First-principles data

formula	space group	case	method	remark	volume [Å³/atom]	experiment
Co$_{6}$Al	#148	under 6 GPa	MEAM (force field)	-	11	-
CrRh$_{3}$	#221	(001) biaxial strain, ε = -2%	LDA	-	13	-
La2Sn2Ge	Cmcm	-	PBEsol	-	28	-
CaTiH$_{5}$	#74	-	PBEsol	-	11	-
LaCoGe$_{3}$	#107	-	MS-B86bl	-	18	volume = 18.67 Å³/atom (diffraction)
CuCr2Se4	Fd-3m	-2.25% uniaxial strain along [111]	PET-OMat-S (machine-learned potential)	-	20	unstrained CuCr2Se4 (Fd-3m): volume = 19.72 Å³/atom (293 K, diffraction)
Ti$_{4}$CuAl	#123	(110) biaxial strain, ε = -1.5%	MACE-MPA-0 (machine-learned potential)	-	16	-
Ag$_{2}$HfTeO$_{6}$	#225	-	r²SCAN	-	12	-
Pd$_{2}$CuSn	#123	-	PBEsol	-	15	-
Ba$_{4}$AsS$_{3}$	#221	(111) biaxial strain, ε = +1.2%	PET-MAD-S 1.6 (machine-learned potential)	-	35	-
As$_{2}$O$_{3}$ (arsenious oxide)	#160	-	rev-vdW-DF2	doubtful: it relaxed to a cell whose proportions differ from the given one's by over 8%	18	As2O3 (P21/c): volume = 16.25 Å³/atom (100 K, diffraction)
Ca$_{3}$AsClBr$_{2}$	#123	-	SCAN	-	29	-